First-principles data

Mn3FeAl4 (P4/mmm), -1.5% uniaxial strain along [001] / PBEsol+DMFT / largest paramagnetic-state d-shell local moment at long times: 2.109 Bohr magnetons / maximum instantaneous local moment of a d shell: 2.649 Bohr magnetons
tetragonal Ni8Pt (I4/mmm, No. 139) / HSE06 hybrid DFT / mean density of states in a window of roughly ±0.2 eV centred on EF: 0.323 states/eV per atom / spin polarization near the Fermi level: -33.92 % / largest local spin magnetic moment μ_spin: 1.092 Bohr magnetons
gamma-Ti3O5 (C2/c) / GFN1-xTB (tight binding) / volume per atom: 9 Å³/atom; vs observed: volume = 10.68 Å³/atom (300 K, diffraction)
hexagonal LiCaAs (P-6m2, No. 187) / HSE06 hybrid DFT / volume per atom: 21 Å³/atom
BeCu3Te4 (P-43m) / SevenNet-0 (machine-learned potential) / volume per atom: 25 Å³/atom
rhombohedral Mo2W3Ta2 (R-3m, No. 166), (0001)-plane biaxial strain: +1% / EAM (force field) / total energy per atom referenced to zero strain: 4.575 meV/atom / mean in-plane normal stress in the tension-positive convention: 4.447 GPa
Tl2SCl4Br2 (I4/mmm) / SCAN (remark: doubtful: it includes the strain energy of another functional's geometry) / E_form: -0.6 eV per atom
orthorhombic Cu2SrO3 (Cmmm, No. 65), uniaxial strain ∥ [001]: +1.5% / HSE06 hybrid DFT / theoretical band gap: 0.0 eV
hexagonal radium oxide (P6_3/mmc, No. 194) / r2SCAN meta-GGA / Voigt–Reuss–Hill shear modulus: 26.29 GPa / Hill-averaged Young's modulus: 69.80 GPa / energy relative to the rock-salt phase: 5.32 meV/atom / Poisson's ratio from the Hill-averaged bulk and shear moduli: 0.327 / longitudinal wave velocity of the polycrystalline aggregate: 3.401 km/s
Sc2S2Se (Immm), +1.5% shear strain between [001] and [100] / WC / effective mass of electrons: 0.46 mₑ
hexagonal FeTiSb (P6_3mc, No. 186) / optB88-vdW / mean density of states in a window of roughly ±0.2 eV centred on EF: 0.746 states/eV per atom / spin polarization near the Fermi level: -73.57 % / largest local spin magnetic moment μ_spin: 1.105 Bohr magnetons
trigonal Ti2Re2S3Te5 (P3m1, No. 156) / HSE06 hybrid DFT / theoretical band gap: 0.0 eV
Pb2Mg2SSe3 (P4mm), +3% biaxial strain in the (110) plane / HSE06 hybrid DFT / volume per atom: 26 Å³/atom
tetragonal RuTaHf2 (P4/mmm, No. 123) / r2SCAN meta-GGA / mean density of states in a window of roughly ±0.2 eV centred on EF: 0.833 states/eV per atom / average band velocity magnitude at EF: 4.388 10⁵ m/s / Voigt–Reuss–Hill shear modulus: 82.96 GPa / Hill-averaged Young's modulus: 214.3 GPa / elastic stiffness constant C11: 312.5 GPa / elastic stiffness constant C12: 101.4 GPa
rhombohedral VMn3Ag3S8 (R-3m, No. 166), (0001) in-plane biaxial strain of +1.5%, no out-of-plane cell relaxation / HISS / net magnetization: 0.9 μ_B/atom
antiperovskite Co3FeN, +2.4% strain along [110], no Poisson relaxation / DFT (PBEsol) / total energy per atom referenced to zero strain: 6.724 meV/atom / uniaxial tensile stress (negative in compression): 8.735 GPa
tetragonal ScK2H5 (P4/mmm, No. 123) / HSE06 hybrid DFT / theoretical band gap: 3.7 eV
orthorhombic NiHfSi3 (Cmmm, No. 65) / r2SCAN+rVV10 / E_form: -0.6 eV per atom
tetragonal ordered SrTe0.5Se0.5 (P4/mmm, No. 123) / EV93 / theoretical lowest direct bandgap: 1.263 eV
Sr2TiBiO6 (R-3) / HSE06 hybrid DFT (remark: doubtful: it includes the strain energy of another functional's geometry) / E_form: -2.5 eV per atom
trigonal HfCdF6 (P3, No. 143) / DFT (PBEsol) / theoretical band gap: 3.8 eV
tetragonal AlCoRuV (P4mm, No. 99), keeping the VRuCoGa lattice / AM05 / net magnetization: 0.2 μ_B/atom
orthorhombic Au3Ta (Pmmn, No. 59) / r2SCAN meta-GGA / E_form: 0.0 eV per atom
La4OsRhFe2Si8 (Cm), +1.5% biaxial strain in the (001) plane, other dimensions held / r2SCAN meta-GGA / theoretical band gap: 0.0 eV
gahnite (zinc aluminate) / DFT (PBEsol) / calculated density: 4.587 g/cm3 / avg. NN distance rNN: 1.922 angstrom / lattice constant a: 8.098 angstrom / average nearest-neighbor distance at the 6-coordinate Al site: 1.917 angstrom; vs observed: density = 4.58 g/cm³ (spinel, specific gravity), a = 8.085 Å (gahnite, spinel, 299 K, X-ray diffraction)
tetragonal MnRu (P4/mmm, No. 123) / r2SCAN+SOC / net magnetization: 0.0 μ_B/atom
monoclinic MgGe2I6 (C2/m, No. 12) / MS-PBEl / effective mass of electrons: 0.44 mₑ
tetragonal CuCo4 (I4/m, No. 87) / MACE-MPA-0 (machine-learned potential) / Voigt–Reuss–Hill shear modulus: 87.05 GPa / Hill-averaged Young's modulus: 224.5 GPa / elastic stiffness constant C11: 275.0 GPa / elastic stiffness constant C12: 119.5 GPa / elastic stiffness constant C13: 142.5 GPa / elastic stiffness constant C33: 240.7 GPa
hexagonal VZrS2Se2 (P-6m2, No. 187) / r2SCAN+rVV10 / mean density of states in a window of roughly ±0.2 eV centred on EF: 0.203 states/eV per atom / spin polarization near the Fermi level: 60.05 % / largest local spin magnetic moment μ_spin: 1.335 Bohr magnetons
rhombohedral GeBi2Se4 (R-3m, No. 166), (0001)-plane biaxial strain: +0.8% / DFT-LDA / theoretical band gap: 0.0 eV
Ga2Al5P4As3 (R3m) / PET-MAD-S 1.6 (machine-learned potential) / lowest optical-branch frequency at the BZ center (negative for an imaginary mode): 39.66 1/cm
orthorhombic Cu12AgNiGe2 (Imm2, No. 44) / DFT (PBEsol) / volume per atom: 12 Å³/atom